First-principles data

theophrastite (H2NiO2) / LDA+U / average volume per atom 7.0 Å³/atom [experimental value: volume = 7.80 Å³/atom (293 K, diffraction)]
Y3InN4 (R-3m), (0001) in-plane biaxial strain of +1.2% / PET-OMat-S+D3(BJ) (machine-learned potential) / average volume per atom 14.2 Å³/atom
RuNi2Co3 (P3m1) / MACE-MPA-0 (machine-learned potential) / average volume per atom 11.5 Å³/atom
ordered Ge0.75Si0.25O2 (C2), (010) in-plane biaxial strain of -0.8% / PET-MAD-S 1.6+D3(BJ) (machine-learned potential) / average volume per atom 13.9 Å³/atom
BiSeBr (bismuth selenobromide) (Pnma), ε_[100] = +1.6%, uniaxial / PET-OMat-S+D3(BJ) (machine-learned potential) / average volume per atom 29.3 Å³/atom
Ga3PAs2 (P3m1), ε_[1-100] = -3%, uniaxial / PBEsol / average volume per atom 21.4 Å³/atom
PbSi9 (R3m), under 6 GPa / PBE / average volume per atom 20.6 Å³/atom
BN (boron nitride) (F-43m), (001) in-plane biaxial strain of +1% / CHGNet 0.3.0 (machine-learned potential) / average volume per atom 6.0 Å³/atom [experimental value: unstrained BN (F-43m): volume = 5.91 Å³/atom (diffraction)]